First-principles data

| formula | space group | case | experimental value | functional | remark | result |
|---|---|---|---|---|---|---|
| orthorhombic Gd$_{2}$Ni$_{4}$Si$_{5}$ | Cmcm | - | - | PBE+U | - | lattice constant a 10.34 Å; lattice constant b 6.258 Å; lattice constant c 10.56 Å |
| open-framework Si (Si24) | Cmcm | -2.4% strain applied along the [010] axis | Si (Cmcm): a = 3.818, b = 10.692, c = 12.637 Å (powder X-ray diffraction, on the paper's own axes); unstrained Si (Si24, Cmcm): density = 2.163 g/cm³ | GGA-PBE | - | lattice constant a 3.869 Å; lattice constant b 10.49 Å; lattice constant c 12.83 Å; density 2.151 g/cm³; mean distance to the nearest neighbour 2.327 Å; shortest distance from Si to its first shell of neighbours 2.313 Å |
| orthorhombic BaMnF$_{4}$ | Cmc2$_{1}$ | in the ferromagnetic phase | BaMnF4 (Cmc21): a = 4.22, b = 15.1, c = 6 Å (255 K, diffraction, on the paper's own axes), density = 4.66 g/cm³ (single crystal, X-ray density, single-crystal X-ray diffraction) | r²SCAN | - | lattice constant a 4.248 Å; lattice constant b 15.03 Å; lattice constant c 5.939 Å; density 4.699 g/cm³; mean distance to the nearest neighbour 2.172 Å |
| cubic Ho$_{3}$Ni$_{3}$Sb$_{4}$ | I-43d | - | - | GGA-PBE | - | lattice constant a 9.453 Å |
| WZ AlAs | - | under biaxial strain of -1.5% in the (0001) plane | unstrained AlAs (phase not stated): density = 3760 kg/m³, or 3.76 g/cm³ (4 K) | GGA-PBEsol | - | lattice constant a 3.948 Å; lattice constant c 6.639 Å; density 3.777 g/cm³; mean distance to the nearest neighbour 2.435 Å; shortest distance from Al to its first shell of neighbours 2.435 Å; longest distance from Al to its first shell of neighbours 2.462 Å |
| monoclinic SnGe$_{6}$Si | Cm | under biaxial strain of -1.5% in the (001) plane | - | GGA-PBEsol | - | lattice constant a 14.87 Å; lattice constant b 4.001 Å; lattice constant c 7.056 Å; density 5.162 g/cm³; mean distance to the nearest neighbour 2.440 Å; shortest distance from Sn to its first shell of neighbours 2.529 Å |
| tetragonal Eu$_{4}$PrGeSi$_{2}$ | I4/mcm | - | - | PBE+U | - | lattice constant a 7.919 Å; lattice constant c 15.29 Å |
| trigonal PbCd$_{2}$ZnSe$_{4}$ | P3m1 | under 6 GPa | - | GGA-PBE | - | lattice constant a 4.103 Å; lattice constant c 14.81 Å; density 6.253 g/cm³; mean distance to the nearest neighbour 2.555 Å; shortest distance from Zn to its first shell of neighbours 2.434 Å; longest distance from Zn to its first shell of neighbours 2.452 Å |
| tetragonal CrNbN$_{2}$ | P4/mmm | - | - | GGA-PBEsol | - | lattice constant a 3.027 Å; lattice constant c 4.219 Å; density 7.428 g/cm³; mean distance to the nearest neighbour 2.110 Å; shortest distance from N to its first shell of neighbours 2.110 Å; longest distance from N to its first shell of neighbours 2.140 Å |
| Y2Cl3 | C2/m | +2.4% biaxial strain in the (001) plane | Y2Cl3 (C2/m): a = 15.144, b = 3.825, c = 10.077 Å (powder, Guinier X-ray diffraction, on the paper's own axes) | GGA-PBE | doubtful | lattice constant a 16.08 Å; lattice constant c 10.31 Å |
| orthorhombic InB$_{5}$As$_{6}$ | Amm2 | under 6 GPa | - | rev-vdW-DF2 | - | lattice constant a 6.405 Å; lattice constant b 3.438 Å; lattice constant c 18.70 Å; density 4.988 g/cm³; mean distance to the nearest neighbour 1.983 Å; shortest distance from As to its first shell of neighbours 1.850 Å |
| hexagonal NbWMo$_{2}$S$_{8}$ | P-6m2 | - | - | PBE+D3(BJ) | - | lattice constant a 3.186 Å; lattice constant c 24.00 Å; density 5.705 g/cm³; mean distance to the nearest neighbour 2.417 Å; shortest distance from W to its first shell of neighbours 2.414 Å; longest distance from W to its first shell of neighbours 2.414 Å |